HSEsol run on Pb₂ScTaS₆ in Pmma, No. 51 (remark: doubtful: it includes the strain energy of another functional's geometry) finished: energy relative to the C2/m order = 16.59 meV/atom
MACE-MPA-0+D3(BJ) (machine-learned potential) run on Sr₆PbSnO₂ in P4/mmm, No. 123 finished: elastic constant C44 = 42.57 GPa, Poisson's ratio (Hill average) = 0.186, longitudinal speed of sound in a polycrystal = 4.270 km/s, transverse speed of sound in a polycrystal = 2.651 km/s, elastic Debye temperature = 291.1 K
GGA-PBEsol run on HfTa₂MoC₄ in R3m, No. 160 finished: density = 12.89 g/cm³, mean distance to the nearest neighbour = 2.215 Å, lattice constant a = 3.148 Å, lattice constant c = 30.82 Å, mean distance from the Mo site to its 6 nearest neighbours = 2.197 Å
LAK run on Nb2CTi in R-3m finished: density of states within about 0.2 eV of the Fermi level = 0.826 states/eV per atom, mean Fermi velocity = 3.524 10⁵ m/s
revTPSS run on CuCrO2 in R-3m (remark: not the ground state) finished: largest spin moment on one atom = 2.804 μB; vs measured: ordered moment = 2.8 μB (single crystal, for Cr, 5 K, neutron diffraction)
HSE06@PBE run on KAg₃O₂ in P3̄m1, No. 164 finished: computed band gap = 2.34 eV
GFN1-xTB (tight binding) run on alpha-Sn finished: volume = 34.4 Å³ per atom; vs measured: volume = 34.19 Å³/atom (diffraction)
GGA-PBE run on LiV₂O₄ in P2/m, No. 10 finished: volume = 10.3 Å³ per atom; vs measured: LiV2O4 (Fd-3m): volume = 10.00 Å³/atom (295 K, diffraction)
r2SCAN+D3(BJ) run on Ga4SeS3, sheet, +1.6% uniaxial strain in its plane, at right angles to a shortest lattice vector, other dimensions held finished: electron effective mass = 0.21 electron masses
r²SCAN run on gupeiite (Fe₃Si) (remark: doubtful: it includes the strain energy of another functional's geometry) finished: formation energy = -0.16 eV per atom; vs measured: formation enthalpy = -94.1 kJ/mol (298 K)
Stillinger-Weber (force field) run on Cd3S2Te in P3m1, -2% biaxial strain in the (0001) plane finished: lowest optical phonon at the zone centre (negative if imaginary) = 58.24 cm⁻¹
r²SCAN run on Sn2Si3Ge5 in Imm2, +3% uniaxial strain along [010] finished: volume = 24.4 Å³ per atom
HSE06@PBE run on Ga2AlP3 in P3m1, -1% biaxial strain in the (0001) plane finished: computed smallest direct gap = 2.975 eV
GGA-PBE run on FePO4 in Cmcm finished: lattice constant a = 5.307 Å, lattice constant b = 7.921 Å, lattice constant c = 6.452 Å, density = 3.694 g/cm³, mean distance to the nearest neighbour = 1.610 Å; vs measured: a = 5.231, b = 7.774, c = 6.333 Å (neutron powder diffraction, on the paper's own axes), density = 3.84 g/cm³ (FePO4-II (high-pressure phase))
GGA-PBEsol run on Ba3GeSe4 in Pm-3m, on the lattice of Ba3GeS4 finished: lowest optical phonon at the zone centre (negative if imaginary) = -148.6 cm⁻¹
MS2 run on CuSn₂ZnO₄ in P4mm, No. 99, under 0.5 GPa finished: density of states within about 0.2 eV of the Fermi level = 0.206 states/eV per atom
GGA-PBE run on ScTaPb₂Ge₂ in C2, No. 5, biaxially strained by +1.5% in the (100) plane finished: lattice constant a = 5.632 Å, lattice constant b = 9.531 Å, lattice constant c = 5.582 Å, density = 10.13 g/cm³, mean distance to the nearest neighbour = 2.867 Å, shortest distance from Ge to its first shell of neighbours = 2.832 Å
PET-MAD-S 1.6 (machine-learned potential) run on alpha-BiB₃O₆ in C2, No. 5, biaxially strained by +1.5% in the (100) plane (remark: doubtful: it relaxed to a cell whose proportions differ from the given one's by over 8%) finished: volume = 11.6 Å³ per atom; vs measured: unstrained BiB3O6 (C2): volume = 11.13 Å³/atom (diffraction)
HSE06@PBE run on GaAlB2N4 in P3m1 finished: computed band gap = 4.23 eV
PBE0@PBE run on SnSi₅C₆ in Pm, No. 6, biaxially strained by +1.5% in the (001) plane finished: computed band gap = 2.53 eV
GGA-PBEsol run on CuAl in R-3m finished: volume = 13.3 Å³ per atom; vs measured: CuAl (C2/m): volume = 14.03 Å³/atom (diffraction)
GGA-PBE run on Pb₂LaNbO₆ in C2/m, No. 12 (remark: doubtful) finished: hole mass (harmonic mean over directions) = 0.885 m_e
PBE0@PBE run on SnSi₂O₆ in C2, No. 5, biaxially strained by -0.8% in the (001) plane finished: computed smallest direct gap = 6.216 eV
PET-MAD-S 1.6 (machine-learned potential) run on ZrSiGe₂ in R3m, No. 160 finished: volume = 24.7 Å³ per atom